Computed values

With PET-OMat-S (machine-learned potential), we obtain for NaRhTe2 (space group P-3m1) an enthalpy of formation of -0.59 eV per atom.

With HSE06, we obtain for YNiSb (space group P63/mmc) an arithmetic mean of the Voigt and Reuss shear moduli of 43.63 GPa, a Hill-averaged Young's modulus of 113.8 GPa, an elastic stiffness c11 of 179.7 GPa, an elastic stiffness c12 of 100.2 GPa, an elastic stiffness c13 of 60.12 GPa and an elastic stiffness c33 of 113.9 GPa.

With B3LYP+SOC, we obtain for ordered Ge0.625Si0.375 (space group Cm) (ε_biax = -2% in the (010) plane) an atomic volume of 21.9 Å^3/atom.

With GGA-PBEsol, we obtain for BaGa2 (space group Fd-3m) a near-Fermi-level density of states (DOS, window half-width ≈ 0.2 eV) of 0.573 states/eV per atom, an arithmetic mean of the Voigt and Reuss shear moduli of 33.57 GPa, a Hill-averaged Young's modulus of 80.83 GPa, an elastic stiffness c11 of 92.32 GPa, an elastic stiffness c12 of 22.08 GPa and an elastic stiffness c44 of 32.58 GPa.

With r²SCAN, we obtain for In2TeN (space group P4/mmm) a calculated VBM–CBM gap of 0.00 eV.

With r²SCAN, we obtain for Zr2CO (space group R-3m) (uniaxial strain ε = -0.5% along [0001]) a mean transverse strain ε_trans of 0.131 %.

Calculations on ReO3-type CaHfF6 with GGA-PBEsol yield an enthalpy of formation of -3.86 eV per atom.

With r2SCAN+D3(BJ), we obtain for Rb2CdFCl3 (space group Immm) an enthalpy of formation of -2.17 eV per atom.

Calculations on CaCd2C3N6 (space group C2/m) with AM05 yield a harmonic average of the effective mass of holes over crystal directions of 1.348 m_e and a CdCN2–CaCN2 mixing energy (R-3m endmembers as reference) of -1.677 meV/atom.

Calculations on hexagonal Fe3Sn (under biaxial strain of +2.4% in the (0001) plane, other dimensions fixed) with SCAN+rVV10 yield a near-Fermi-level density of states (DOS, window half-width ≈ 0.2 eV) of 0.603 states/eV per atom, a spin polarization ratio near the Fermi energy of -35.87 %, a maximum local spin moment of 2.741 Bohr magnetons, a strain-induced change in total energy of 17.11 meV/atom and an average in-plane stress (tensile positive) of 6.354 GPa. Measurements on unstrained Fe3Sn (P63/mmc) find an ordered moment of 2.27 μB (single crystal, for Fe, 2 K, SQUID saturation magnetisation per Fe).

With optPBE-vdW, we obtain for SrMgPt2Al (space group I-4m2) an enthalpy of formation of -0.96 eV per atom.

With HSE06, we obtain for beta-MoB (space group Cmcm) (+0.8% biaxial strain in the (001) plane) a lowest optical phonon frequency at Γ (imaginary shown as negative) of 191.8 cm⁻¹.

Calculations on InAl4P4As (space group R3m) (uniaxial strain ε = -1% along [1-100]) with GFN1-xTB (tight binding) yield a strain-induced change in total energy of 0.594 meV/atom and a uniaxial stress σ (positive in tension) of -0.856 GPa.

With r²SCAN, we obtain for CoSb2 (space group I4/mcm) (remark: without LO-TO splitting) an ω_max(Γ) of 160 cm⁻¹.

Calculations on NbZrAg (space group I4mm) (in the unit cell of HfZrAg) with r²SCAN yield a basal-plane resistivity scaling figure of merit (ρ_0λ) of 8.661 10⁻¹⁶ Ω m² and a product of resistivity and electron mean free path along the c direction of 10.98 10⁻¹⁶ Ω m².

With HSE03+SOC, we obtain for Au2AgZn (space group Cmmm) a calculated VBM–CBM gap of 0.00 eV.